DFT results

SevenNet-0 (machine-learned potential) gives Ga5InSb6 [R3, rhombohedral] a single-crystal elastic constant C44 of 13.65 GPa, a Voigt-Reuss-Hill Poisson ratio ν_VRH of 0.334, a hardness (Vickers, empirical estimate) of 2.204 GPa, a longitudinal acoustic velocity (polycrystalline average) of 3.317 km s⁻¹, a polycrystalline transverse sound velocity of 1.657 km s⁻¹ and a Debye temperature from elastic constants of 176.0 K. AM05 predicts that Ni6Pt2GeSi3 [Pm, monoclinic] (remark: doubtful: it includes the strain energy of another functional's geometry) has a formation energy of -0.58 eV/atom. DFT (PBE) gives Mn2NCl [P3m1, trigonal] ((0001) biaxial strain, ε = +1.2%) an electronic DOS in a window of about ±0.2 eV centered on the Fermi energy of 0.611 states/eV per atom, an average Fermi velocity of 1.849 10⁵ m/s, a spin polarisation of the electronic states near the Fermi level of 25.82 %, a max. atomic spin moment m_s of 3.267 μB, a strain energy of 3.877 meV/atom and an average in-plane stress (tensile positive) of 3.893 GPa. PW91 gives ZrGeSi2O8 [C2, monoclinic] ((100) biaxial strain, ε = -4.5%) a calculated minimum direct band gap of 4.455 eV. DFT (PBE) gives SnPbK2Br6 [P4/mmm, tetragonal] (under 0.5 GPa pressure) a volume of 40.5 Å^3/atom. DFT (PBE) gives Mg2TiSiO6 [R3] (+2% uniaxial strain along [0001]) a strain energy of 3.093 meV/atom and a uniaxial stress (tension positive) of 5.064 GPa. DFT (r2SCAN) gives Mn2PCl [P4mm, tetragonal] (remark: doubtful: it includes the strain energy of another functional's geometry) a formation energy of -0.54 eV/atom. MACE-MPA-0 (machine-learned potential) gives ZrTi2O6 [C2] a volume of 21.0 Å^3/atom. GFN1-xTB (tight binding) gives CaF2-type NiSi2 ((001) biaxial strain, ε = +1.2%) (remark: without LO-TO splitting) a top zone-centre optical mode of 221 1/cm. PBE0 predicts that HfSiC2 [P63mc] has a calculated E_gap of 2.57 eV. DFT (r2SCAN) gives Na6SiWO8 [P2, monoclinic] ((100) biaxial strain, ε = -0.5%) an effective mass of electrons of 3.53 m_0. GLLB-SC predicts that AlGaSc2O6 [P-6m2, hexagonal] (under 4 GPa pressure) has an effective mass of electrons of 0.64 m_0. DFT (PBEsol) gives CoRhRuTa [Pmmm, orthorhombic] a maximum first-shell Ta–neighbour separation r_max of 2.680 Å. DFT (PBEsol) gives NbVC2 [Fd-3m, cubic] a calculated E_gap of 0.00 eV. PET-OMat-S (machine-learned potential) gives NbTaHfN3 [P2_1/m, monoclinic] (-2.4% uniaxial strain parallel to [100]) a volume of 11.1 Å^3/atom. SevenNet-l3i5 (machine-learned potential) predicts that W2CaBaS6 [P4/mmm, tetragonal] has a formation energy of -0.81 eV/atom. DFT (LDA) gives GeBiSbTe4 [R-3m, rhombohedral] a volume of 30.4 Å^3/atom. DFT (r2SCAN) gives Al2LuLaO6 [P4/mmm, tetragonal] (under 10 GPa pressure) a ΔV/V_0 of -4.080 %. EAM (force field) gives Fe3Co2 [Fmmm] (+2.25% biaxial strain in the (001) plane) a strain energy of 11.58 meV/atom and an average in-plane stress (tensile positive) of 6.818 GPa. DFT (PBEsol) gives brookite TiO2 [Pbca, orthorhombic] ((010) biaxial strain, ε = -0.8%) an effective mass of electrons of 1.52 m_0. In experiments on unstrained TiO2 (anatase, I41/amd), the electron mass is 1 m_e (smallest effective mass, slightly oxygen-deficient). hybrid DFT (HSE06) gives TiZrBa2O6 [I4mm, tetragonal] (keeping the Pb2ZrTiO6 lattice) a calculated E_gap of 3.92 eV. When unstrained TiZrBa2O6 (alloy, Pm-3m) is measured, the band gap is 3.3 eV (diffuse reflectance). PET-OMAD-S (machine-learned potential) gives Sr10Ge3Si3 [F222, orthorhombic] ((100) biaxial strain, ε = +3%) a strain energy of 12.32 meV/atom and an average in-plane stress (tensile positive) of 1.999 GPa. DFT (PBEsol) gives a sheet of Mo2Te3S (ε_biax = +1.2% in plane) (remark: doubtful) an EA of 3.74 eV. DFT (PBEsol) gives Co7PtGe7Si [Cm, monoclinic] ((010) biaxial strain, ε = -3%) (remark: doubtful) an electronic DOS in a window of about ±0.4 eV centered on the Fermi energy of 0.627 states/eV per atom. PET-MAD-S 1.6+D3(BJ) (machine-learned potential) gives K5NaTe3 [P-62m] a frequency of the lowest Γ-point optical mode (negative values denote imaginary frequencies) of -48.27 1/cm. PBEsol+D3 gives Mg2LiNaF6 [Amm2, orthorhombic] a volume of 10.4 Å^3/atom. SCAN predicts that ZrMoN2 [P-6m2] (-0.5% uniaxial strain along [1-100]) has an electronic DOS in a window of about ±0.2 eV centered on the Fermi energy of 0.422 states/eV per atom and an average Fermi velocity of 2.632 10⁵ m/s. HSE06@PBE predicts that SnSSe [C2/m, monoclinic] (-0.75% uniaxial strain parallel to [010]) has a calculated E_gap of 1.38 eV. Measurements on SnSSe (alloy, P-3m1) find a band gap of 1.59 eV (nanostructure, diffuse reflectance). PET-OMat-S (machine-learned potential) predicts that Ga6Zr2C [Fm-3m, cubic] has a volume of 16.6 Å^3/atom. PBE+U gives PbMn2CaO6 [Amm2, orthorhombic] a length of lattice vector a of 3.767 Å, a lattice parameter b of 7.529 Å and a c of 8.512 Å. DFT (PBE) predicts that Co3Ni5B4 [Amm2] (-1% biaxial strain in the (001) plane) has an electronic DOS in a window of about ±0.4 eV centered on the Fermi energy of 0.881 states/eV per atom, a spin polarisation of the electronic states near the Fermi level of -26.37 %, a max. atomic spin moment m_s of 0.760 μB, a strain energy of 2.618 meV/atom and an average in-plane stress (tensile positive) of -4.473 GPa. DFT (r2SCAN) gives NbAs2 [C2/m, monoclinic] a volume of 18.2 Å^3/atom. Measurements on NbAs2 (C2/m) find a volume of 18.01 Å³/atom (295 K, diffraction).